Calculated properties

FePt (iron platinum) (P4/nmm) by GGA-PBEsol → V/N 13 Å3/atom [expt.: FePt (P4/mmm): volume = 13.70 Å³/atom (diffraction)]
ThSi2-type yttrium disilicide by rev-vdW-DF2 → V/N 19 Å3/atom [expt.: YSi2 (P6/mmm): volume = 17.53 Å³/atom (diffraction)]
MgLu2TiO6 (R-3) by GGA-PBEsol → V/N 11 Å3/atom
strontium copper oxide (SrCu2O2) (I41/amd), +1% uniaxial strain along [001] by PET-OMAD-S (machine-learned potential) → V/N 14 Å3/atom
InSbS3 (Cmc21), +1.2% uniaxial strain along [010] by rVV10 → V/N 25 Å3/atom
AgAlSe2 (silver aluminium selenide) (P42/m) by WC → V/N 28 Å3/atom [expt.: AgAlSe2 (I-42d): volume = 23.83 Å³/atom (diffraction)]
barium gold phosphide (Ba2AuP) (Fm-3m), +1.5% biaxial strain in the (111) plane by PBEsol+D3 → V/N 29 Å3/atom
Nb2C (niobium subcarbide) (P-3m1) by rev-vdW-DF2 → V/N 14 Å3/atom
rubidium palladium fluoride (Rb2PdF5) (P4/mmm), +1.2% biaxial strain in the (100) plane by r²SCAN → V/N 20 Å3/atom
Ba3SeO6 (R-3) by DFT-LDA → V/N 15 Å3/atom
ZrRb2ClI2Br3 (Fmm2) by DFT-LDA → V/N 33 Å3/atom
zirconium niobium nitride (ZrNb5N6) (R32) by GGA-PBEsol → V/N 11 Å3/atom